Computed values

In2Ge2TeSe(10-11) surface [R3m, No. 160]
functional: r2SCAN+rVV10
surface energy per unit area: 0.62 J m⁻²

CsNb30C15O6 [C2/m]
functional: r2SCAN
remark: the magnetic order is undecided
magnetization M: 0.00 μB/atom

Sr3PbN [Pm-3m, No. 221]
functional: r2SCAN
magnetization M: 0.10 μB/atom

double perovskite LiLa2SbO6, ion: Cu, by: interstitial, directions: 1
functional: HSE06 (on a learned potential's structures, which DFT didn't relax again where its forces were small, with any size correction from that potential's own relaxations, and in HSE06's lattice)
Em (Cu_i, lowest-barrier path, HSE06): 1.49 eV

CdBe4Te5 [I-4m2, No. 119]
functional: r2SCAN
volume: 24.9 Å³ per atom

Gd16ScAl15O47 [P1]
functional: r2SCAN
bulk modulus B0: 197 GPa

Tl8Al4Si2Te3Se11 [P1, No. 1]
functional: HSE06
calculated lowest direct bandgap: 2.32 eV
calculated Eg^SOC: 1.91 eV

Ti7O6N3 [P-31m, No. 162]
functional: r2SCAN
formation enthalpy: -2.69 eV/atom

Li4Ba6Sr6Ag2Sc6Hf3O24Te6 [F222]
functional: r2SCAN
density: 5.92 g/cm^3
energy relative to competing phases: 59 meV atom⁻¹
E_coh per atom: 5.77 eV/atom

Mo9Zn7Al20 [Fmmm, No. 69]
functional: OFR2
volume: 14.5 Å³ per atom

Cs10AgBiCu4Nb4Te20 [C2, No. 5]
functional: r2SCAN
formation enthalpy: -0.78 eV/atom

Ba2In2Bi3 [C2/m, No. 12], point defect H_{i}
functional: r2SCAN+rVV10
change in the cell's net magnetic moment due to a single hydrogen interstitial: 0.00 μ_B

full-Heusler Fe2MnSi
functional: r2SCAN
volume: 10.8 Å³ per atom
observed: volume = 10.92 Å³/atom (diffraction)

PdZrTe2 [P3m1, No. 156]
functional: r2SCAN
volume: 26.6 Å³ per atom

Bi26MnThAsSe18S2(001) surface [P1, No. 1]
functional: PET-MAD, on structures that it relaxed and DFT didn't
remark: on the Bi side of (001), next to Bi
MLIP energy of adjacent coadsorbed H2O fragments (MLIP-relaxed structures): 2.24 eV

HfZrC2 [I41/amd]
functional: r2SCAN
magnetization M: 0.00 μB/atom

Co5SiB2(112) surface [I4/mcm, No. 140]
functional: r2SCAN
workfunction: 4.42 eV

AgHfTi2S6 [P-31m], (11-22) surface
functional: r2SCAN
surface energy per unit area: 0.49 J m⁻²

CuVO4 [C2/c, No. 15], element: O, face: (0 1 1)
functional: r2SCAN+U
surface oxygen vacancy formation energy: -1.70 eV

La2AcNi6B6C3(100) surface [Fmmm, No. 69], nonmagnetic calculation
functional: r2SCAN
surface energy per unit area: 1.32 J m⁻²

AgTaO3 [Pnma, No. 62], point defect He_{i}
functional: r2SCAN
remark: in a cell of 20 atoms
He binding energy (one added atom): -1.43 eV
volume occupied by a single inserted He atom: 5.3 Å3

RbKNaTlF6 [P-1]
functional: HSEsol
calculated lowest direct bandgap: 5.76 eV
calculated Eg^SOC: 5.63 eV
density: 4.43 g/cm^3
energy relative to competing phases: 37 meV atom⁻¹

Nb6AgBi(001) surface [P4/nmm, No. 129]
functional: r2SCAN
remark: on (001), O next to Bi, H to Nb
r2SCAN energy of H2O fragments coadsorbed on neighboring sites: 1.73 eV

Ni2CuSi(100) surface [I4/mmm, No. 139], nonmagnetic calculation
functional: PBEsol
surface energy per unit area: 2.04 J m⁻²